Simulation summary

Compound, Space group, Theory, Result, lab value
triclinic KNaSb2F10, #1, r2SCAN+rVV10, enthalpy of formation -2.73 eV atom⁻¹, -
tetragonal lithium indium telluride LiInTe2, #115, r2SCAN+rVV10, modulus of rigidity 12 GPa; E-modulus 32 GPa, -
triclinic Cd4AlCrO(BF4)4F11, #1, r2SCAN+rVV10, density 4.11 g/cm^3; energy relative to competing phases 68 meV atom⁻¹; E_coh 4.50 eV atom⁻¹, -
pyrochlore Cd2Ta2O7, -, HSE, average volume per atom 12.8 Å³ per atom, volume 12.71 Å³/atom (diffraction)
Cs2SrSb4O12, R-3, HSE, calculated lowest direct bandgap 4.80 eV, -
monoclinic CuBeGaSeS2, #9, r2SCAN+rVV10, density 4.41 g/cm^3; energy relative to competing phases 58 meV atom⁻¹; E_coh 4.09 eV atom⁻¹, -
hexagonal Ba2In5B4N4, #187, GGA-PBEsol, density 5.49 g/cm^3; N(E_F) 0.43 per eV per atom, -
tetragonal Zr2CuSi2PSe, #129, r2SCAN+rVV10, enthalpy of formation -0.99 eV atom⁻¹, -